Task: estimate the PET-OMat-S (machine-learned potential) result for Mo2W7 [P-3m1].
Answer: mean atomic volume 16.1 A^3/atom

Q: What does r2SCAN+rVV10 give for O9PbSi4 [C2]?
A: The mean atomic volume is 11.0 A^3/atom.

Q: What does WC give for HfO3Zn [R-3]?
A: The mean atomic volume is 11.4 A^3/atom.

Task: estimate the PBEsol result for Ag3NbS3Te [R3m].
Answer: mean atomic volume 26.9 A^3/atom

Q: What does r2SCAN give for AgPd2Sb [P4/mmm]?
A: The mean atomic volume is 17.3 A^3/atom.

Q: What does r2SCAN give for Ni3Si4 [C2/m]?
A: The mean atomic volume is 12.5 A^3/atom.

Q: What does BEEF-vdW give for L12 Ir3Ti [Pm-3m] (P = 2 GPa)?
A: The mean atomic volume is 14.5 A^3/atom.
As measured, Ir3Ti (Pm-3m) at ambient pressure has a volume of 14.21 Å³/atom (diffraction).

Q: What does HSE06 give for AlAu [P2_1/m] (under uniaxial strain of +0.5% in the [001] direction)?
A: The mean atomic volume is 17.1 A^3/atom.

Q: What does CHGNet 0.3.0 (machine-learned potential) give for C40 Si2V [P6_222]?
A: The mean atomic volume is 12.7 A^3/atom.
Experiment gives it a volume of 12.82 Å³/atom (diffraction).

Task: estimate the PET-OMat-S (machine-learned potential) result for Bi8PdRh2Zn [I4/mmm].
Answer: mean atomic volume 26.7 A^3/atom

Task: estimate the GAM result for AlCo5IrMo [Amm2] (-1% biaxial strain parallel to (100)).
Answer: mean atomic volume 11.7 A^3/atom

Q: What does PET-MAD-S 1.6 (machine-learned potential) give for AuCuIr4Zn6 [C2/m] (ordered variant in C2/m)?
A: The mean atomic volume is 13.6 A^3/atom.

Task: estimate the SCAN+rVV10 result for MnPdS3Se [Cm].
Answer: mean atomic volume 19.2 A^3/atom

Task: estimate the r2SCAN result for BiIn2Te [R-3m].
Answer: mean atomic volume 30.4 A^3/atom

Task: estimate the LDA result for F [Fmmm].
Answer: mean atomic volume 10.4 A^3/atom

Q: What does r2SCAN+rVV10 give for TaW2Mo8 [C2/m]?
A: The mean atomic volume is 15.8 A^3/atom.

Q: What does PBEsol+D3(BJ) give for Cs4PRb2Sb [P-6m2]?
A: The mean atomic volume is 42.9 A^3/atom.

Task: estimate the r2SCAN result for Ca2GeMgN [P4/mmm].
Answer: mean atomic volume 19.7 A^3/atom

Task: estimate the LDA+SOC result for IrOSr6 [P-31m] (under uniaxial strain of +1.6% in the [0001] direction).
Answer: mean atomic volume 36.8 A^3/atom

Q: What does PBEsol give for FeGa5Os4 [P4/mmm] (-0.8% biaxial strain parallel to (110))?
A: The mean atomic volume is 13.2 A^3/atom.

Q: What does HSE06 give for Cu4MnTe4 [I-42m]?
A: The mean atomic volume is 23.9 A^3/atom.

Q: What does PET-OMat-S (machine-learned potential) give for NbRuSc [Pmmm]?
A: The mean atomic volume is 17.5 A^3/atom.

Task: estimate the SevenNet-l3i5 (machine-learned potential) result for Fe2K6O5 [Cm] (under uniaxial strain of +0.8% in the [001] direction).
Answer: mean atomic volume 21.2 A^3/atom

Q: What does HSE06 give for Mn6C [P-31m]?
A: The mean atomic volume is 9.5 A^3/atom.